First-principles data

When Ag3Pt [#221] is calculated with CHGNet 0.3.0 (machine-learned potential), the atomic volume is 17 A^3/atom.

When cubic O3SrTi (-3% uniaxial deformation along [111]) is calculated with PBE, the atomic volume is 12 A^3/atom. As measured, unstrained O3SrTi (Pm-3m) has a volume of 11.91 Å³/atom (diffraction).

We ran Stillinger-Weber (force field) on ordered ZnS0.5Se0.5 [#156] (+0.75% uniaxial deformation along [11-20]) and found that its atomic volume is 21 A^3/atom.

When Ge4SeS3 [Pm] is calculated with PBE, the atomic volume is 22 A^3/atom.

We ran rigid-ion Morse (force field) on GeSi2O6 [C2/c] and found that its atomic volume is 11 A^3/atom.

We ran EAM (force field) on AuFe3Ni8 [#47] and found that its atomic volume is 12 A^3/atom.

We ran PBEsol on CrLi2Se2 [#115] and found that its atomic volume is 20 A^3/atom.

When Li2HfVO4 [P4/mmm] is calculated with PBEsol, the atomic volume is 9 A^3/atom.